According to DFT-r2SCAN, Zn2InAl3O8 (space group R-3m, No. 166) (pressure: 8 GPa) has a lattice constant a of 5.706 Å, a lattice constant c of 14.68 Å, a density of 5.472 g/cm³, a mean distance to the nearest neighbour of 1.921 Å, a shortest distance from Zn to its first shell of neighbours of 1.945 Å and a longest distance from Zn to its first shell of neighbours of 2.001 Å. According to DFT-PBEsol, a nanosheet of BiSbSe3 (biaxial in-plane strain ε = +1.2%) has an electron affinity of 5.2 eV. According to SevenNet-0 (machine-learned potential), AlTaS4 (space group Cmmm, No. 65) has a lowest optical phonon at the zone centre (negative if imaginary) of -65.00 cm⁻¹. According to PET-OMAD-S+D3(BJ) (machine-learned potential), SnS2 (stannic sulfide) (space group P4_2/mnm, No. 136) has a volume of 22 Å³/atom. According to DFT-PBEsol, GeSiO4 (space group P2) has a density of 3.448 g/cm³, a mean distance to the nearest neighbour of 1.673 Å, a lattice constant a of 5.558 Å, a lattice constant b of 4.952 Å, a lattice constant c of 8.646 Å and a β of the conventional cell of 90.04 °. At the PET-OMat-S (machine-learned potential) level, chalcopyrite zinc germanium diarsenide (+1.5% [001] uniaxial strain) shows a volume of 24 Å³/atom. As measured, unstrained ZnGeAs2 (I-42d) has a volume of 22.40 Å³/atom (diffraction). According to DFT-HSE06, a nanosheet of ordered W0.5Mo0.5S2 (-1.5% uniaxial strain along the shortest lattice vector) has an electron affinity of 3.9 eV. At the DFT-PBEsol level, Ga3As2Sb (space group P3m1, No. 156) shows a lattice constant a of 4.115 Å, a lattice constant c of 10.08 Å, a density of 5.400 g/cm³, a mean distance to the nearest neighbour of 2.480 Å, a shortest distance from Ga to its first shell of neighbours of 2.444 Å and a longest distance from Ga to its first shell of neighbours of 2.642 Å. At the DFT-PBE level, WMo3SeTe7 (space group P3m1) (+3% uniaxial strain along [11-20]) shows a computed smallest direct gap of 0.524 eV. According to MACE-MPA-0+D3(BJ) (machine-learned potential), ordered InSe0.75S0.25 (space group P3m1, No. 156) ((0001)-plane biaxial strain: +2%) has an energy relative to the unstrained cell of 6.237 meV/atom and a mean in-plane stress, positive in tension of 1.629 GPa. According to MACE-MPA-0 (machine-learned potential), ordered Mg0.75Zn0.25O (space group Pm-3m, No. 221) has a shear modulus (Hill average) of 99.89 GPa, a Young's modulus (Hill average) of 247.1 GPa and an energy relative to the Cmmm structure of -2.23 meV/atom. According to DFT-PBEsol, zinc-blende Si0.5Ge0.5 (+1% [111] uniaxial strain) (remark: doubtful: the k-points may have missed a band edge, or a crossing of bands) has a mean electron mass of 0.28 m_e. At the DFT-PBE level, WAsO4 (space group I41/a) shows a density of states within about 0.4 eV of the Fermi level of 0.413 states/eV per atom. According to PBE0, CdHgSTe (space group P3m1) (+0.5% uniaxial strain along [0001]) has a computed band gap of 0.5 eV. At the RPBE level, ZrW (space group Cmmm, No. 65) shows a volume of 19 Å³/atom. At the PET-OMat-S+D3(BJ) (machine-learned potential) level, Zr2Se3S (space group Cm) (+0.5% biaxial strain in the (100) plane) shows an energy relative to the unstrained cell of 0.471 meV/atom and a mean in-plane stress, positive in tension of 0.636 GPa.